Computed values

hybrid DFT (HSE06) predicts that AlRhO₃ (space group R3̄) has a calculated electronic band gap of 3.46 eV. hybrid DFT (HSE06) gives KBBr₄ (space group Pnna) a calculated electronic band gap of 5.26 eV. r²SCAN, of the electrons alone, at long wavelengths gives monoclinic aluminum orthoniobate a refraction index of 1.956 and a birefringence Δn of 0.091. DFT (r2SCAN) predicts that beta-sodium disulphide (space group P6₃/mmc) has a net magnetization of 0.00 μB per atom. DFT (r2SCAN) predicts that RuAsTe (space group P2₁/c) has a net magnetization of 0.00 μB per atom. DFT (r2SCAN) gives LiSCN (space group C2/m) a density ρ of 1.60 g/cc, an E_hull (compound itself excluded from the hull) of 145 meV atom⁻¹ and a cohesive energy per atom of 4.66 eV/atom. DFT (r2SCAN) predicts that NaCuHfSe₂S (space group Cmcm) has a net magnetization of 0.00 μB per atom. DFT (r2SCAN) gives CaB₂C₄ (space group Amm2) a net magnetization of 0.00 μB per atom. r²SCAN+rVV10 predicts that CuIn₅S₈ (space group F4̄3m) (remark: without LO-TO splitting) has a highest phonon wavenumber at q = 0 (without LO–TO splitting) of 369 cm-1. As measured, CuIn5S8 (thiospinel, F-43m) has a highest zone-centre phonon of 360 cm⁻¹ (film, 300 K, Raman). r²SCAN+rVV10 gives Zn₂SbI (space group I4̄2d) an E_form of -0.24 eV/atom. r²SCAN+rVV10 gives ordered CsI₂.₅Br₀.₅ (space group Cm) a calculated smallest direct band-gap energy Eg,dir of 1.63 eV. DFT (r2SCAN) gives Lu3YOs2 (space group P4/mmm) a volume per atom of 22.8 Å3/atom. DFT (r2SCAN) gives NASICON-type RbHf₂(PO₄)₃ a calculated smallest direct band-gap energy Eg,dir of 5.86 eV. DFT (r2SCAN) predicts that sodium hexathiohypodiphosphate (space group C2/m) has a net magnetization of 0.00 μB per atom. hybrid DFT (HSE06) gives SrGa4As4 (space group P-3m1) a calculated electronic band gap of 0.50 eV. anisotropic Eliashberg theory in PBEsol gives LaNiPt4 (space group P-6m2) a critical temperature within the anisotropic Migdal–Eliashberg formalism of 0.4 K.